At the MACE-MPA-0 (machine-learned potential) level, ordered Ba<sub>1.5</sub>Ca<sub>0.5</sub>SnO<sub>4</sub> (space group P-3m1, no. 164) shows an E<sub>form</sub> of -2.39 eV per atom. According to rSCAN, FeNi<sub>9</sub>Zn<sub>2</sub> (space group P4/mmm, no. 123) (remark: doubtful: it includes the strain energy of another functional's geometry) has an E<sub>form</sub> of -0.12 eV per atom. At the OFR2 level, Heusler MnCo2Si (space group Fm-3m) shows an E<sub>form</sub> of -0.50 eV per atom. Measurements on it find a formation enthalpy of -169.6 kJ/mol (powder, 298 K, high-temperature direct synthesis calorimetry). According to vdW-DF2, Ir<sub>2</sub>PtNi (space group Pmm2, no. 25) (remark: doubtful: it includes the strain energy of another functional's geometry) has an E<sub>form</sub> of 0.15 eV per atom.